- Ti2CoH2 (titanium cobalt hydride) (space group I4/mmm): RPA@PBEsol (remark: doubtful: it includes the strain energy of another functional's geometry) heat of formation -0.4 eV/atom
- cubic double perovskite barium zinc tungstate: DFT (PBEsol) average volume per atom 13 Å³/atom; vs expt.: volume = 13.37 Å³/atom (diffraction)
- NbAsS (space group Immm): DFT (PBEsol) calculated VBM–CBM gap 0.0 eV
- Mg2SiSe4 (space group Fd-3m): r2SCAN+D3(BJ) (remark: doubtful) hole conductivity effective mass (directional harmonic mean) 0.347 m₀
- AgCuIn2Se4 (silver copper indium selenide) (space group I-4), under 4 GPa: DFT (PBEsol) wavenumber of the lowest-lying optical phonon at the Brillouin zone centre (negative if imaginary) 25.88 1/cm
- KNa2SbSeS3 (space group Cm): r2SCAN+SOC average volume per atom 27 Å³/atom
- LaNi3Cu2 (space group P6/mmm), +1.2% biaxial strain in the (0001) plane: hybrid DFT (HSE06) (remark: without LO-TO splitting) top zone-centre optical mode 282 1/cm
- SrAl2HfO6 (space group R3): hybrid DFT (HSE06) heat of formation -3.2 eV/atom
- Na2InAlS4 (sodium indium aluminum sulfide) (space group I-4): PET-OMAD-S (machine-learned potential) average volume per atom 24 Å³/atom
- Co4HfGa3 (space group Im-3m): DFT (r2SCAN) volumetric mass density 10.27 g cm⁻³, nearest-neighbor distance averaged over all atoms 2.539 angstrom, lattice parameter a 5.864 angstrom, average distance from Ga to its 8 nearest neighbors 2.539 angstrom, average distance from Hf to its 8 nearest neighbors 2.539 angstrom
- LaRh2SiAs (space group I4mm): DFT (r2SCAN) volumetric mass density 8.279 g cm⁻³, nearest-neighbor distance averaged over all atoms 2.567 angstrom, lattice parameter a 4.153 angstrom, lattice parameter c 10.41 angstrom, ⟨d⟩ from the Rh site to its 4 NNs 2.461 angstrom
- PbZn2SeTe2 (space group Cm): DFT (r2SCAN) average volume per atom 31 Å³/atom